Calculated properties

compound & symmetry & case & functional & theoretical electronic band gap [eV] & expt. \\
\hline
MgAgCu & P4/nmm & - & r2SCAN meta-GGA & 0.0 & - \\
chalcopyrite CdSnSb2(110) slab & - & 13.8 Å film & r2SCAN meta-GGA & 0.4 & - \\
lead aluminum tin oxide PbAl2SnO6 & Amm2, #38 & - & r2SCAN meta-GGA & 1.8 & - \\
barium zirconium tin oxide BaZrSn2O7 & C2, #5 & - & r2SCAN meta-GGA & 2.9 & - \\
Zr6NbRh5 & Immm & - & HISS & 0.0 & - \\
Ba3Sr intermetallic & P-6m2, #187 & (11-20) surface, 8.6 Å film & HSE06 hybrid DFT & 0.0 & - \\
YAgCu intermetallic & I4mm, #107 & - & DFT-LDA & 0.0 & - \\
actinium cobalt chloride Ac4CoCl5 & Immm, #71 & - & HSE06 hybrid DFT & 0.0 & - \\
ScCoRhSn intermetallic & Pmmm, #47 & - & DFT-LDA & 0.0 & - \\
SrCdAsI & R-3m, #166 & isolated sheet, 2 layers & r2SCAN+D3(BJ) & 1.1 & - \\
LuH2O2Cl(010) slab & P21/m, #11 & 6.9 Å film & HSE12 & 6.4 & - \\
Zr2NiCu intermetallic & P21/m, #11 & - & GGA-PBEsol & 0.0 & - \\
V3Au2 & I4/mmm & (110) surface, 8.6 Å film & DFT-LDA & 0.0 & - \\
Ag4In4Te3Se5 & P1, #1 & - & HSE06 hybrid DFT & 1.0 & - \\
tantalum niobium oxide TaNbO5 & P4/nmm, #129 & - & HSE06 hybrid DFT & 4.2 & - \\
TlHfS2F(010) slab & P21/m, #11 & 12.7 Å film & r2SCAN meta-GGA & 1.6 & - \\
indium chromium oxide InCrO2 & R-3m, #166 & (11-20) surface, 7.5 Å film & HSE06 hybrid DFT & 0.0 & - \\
hexagonal YH3O3 & P63/m & (0001) surface, 8.7 Å film & HSE12s & 5.6 & - \\
SrAu3 intermetallic & R-3m, #166 & (10-10) surface, 12.1 Å film & HISS & 0.0 & - \\
KIn2ClBr2(110) slab & I4/mmm, #139 & 6.4 Å film & GGA-PBEsol & 2.6 & - \\
Ni5Si & Cmmm & - & GGA-PBEsol & 0.0 & - \\
yttrium iridium gallium silicide YIr2GaSi & P4/nmm, #129 & (100) surface, 8.1 Å film & HSE06 hybrid DFT & 0.0 & - \\
scandium titanium boride Sc2TiB6 & P6/mmm, #191 & (10-10) surface, 4.6 Å film & PBEsol+DMFT & 0.0 & - \\
Ag2WSe4 & I-42m & sheet, 2 layers & optB86b-vdW & 1.0 & - \\
Ga3B2P3Sb2(11-20) slab & R3m, #160 & 3.8 Å film & HSE06 hybrid DFT & 1.8 & - \\
Ge2SSe & P21/c, #14 & isolated sheet, 2 layers & rev-vdW-DF2 & 1.2 & bulk Ge2SSe (alloy, Pnma): band gap = 1.38 eV (polarised absorption and photoreflectance) \\
Ir2ZnGa intermetallic & P4/mmm, #123 & - & r2SCAN meta-GGA & 0.0 & - \\
strontium silver tantalum sulfide SrAgTaS4 & P21/m, #11 & (001) surface, 7.7 Å film & HISS+SOC & 3.4 & - \\
In3AlN2As2 & Pm, #6 & - & SOGGA & 0.0 & - \\
YCuIn intermetallic & P-62m, #189 & (10-10) surface, 12.9 Å film & DFT-LDA & 0.0 & - \\
Co2AgAl intermetallic & P-6m2, #187 & (11-20) surface, 4.0 Å film & HISS & 0.0 & - \\
Ni2AgIn2 intermetallic & - & (11-20) slab, about 9 Å thick, with Pd for the outermost Ag & HSE06 hybrid DFT & 0.0 & - \\